Lattice constant a: calculated and measured

Ba2La2CoTe2O12 (R-3). Experiment gives 5.693 Å (295 K, powder X-ray diffraction). Calculations give 5.711 Å with r2SCAN and 5.712 Å with HSE06.

HfFe6Ge6-type LuMn6Sn6. In the lab it is 5.508 Å (powder X-ray diffraction) and 5.507 Å. Calculations give 5.353 Å with PBEsol and 5.433 Å with PBE.

V2CP MAX phase. Measurements give 3.07 Å (MAX phase). Calculations give 3.034 Å with PBEsol and 3.069 Å with r2SCAN.

UPb (I41/amd). Measurements give 4.579 Å (diffraction). Calculations give 4.503 Å with PBEsol.

Rh2CoSn (I4/mmm). In the lab it is 4.114 Å (tetragonal, 293 K). Calculations give 3.995 Å with PBEsol.

TmS (Fm-3m). In the lab it is 5.417 Å. Calculations give 5.457 Å with PBEsol.

CeFe2Si2 (I4/mmm). In the lab it is 3.991 Å (CeAl2Ga2 type, X-ray diffraction). Calculations give 3.945 Å with LDA and 3.965 Å with PBEsol.

Y5Al3C4 (P4/mbm). In the lab it is 10.844 Å (single crystal, single-crystal diffraction). Calculations give 10.9 Å with r2SCAN.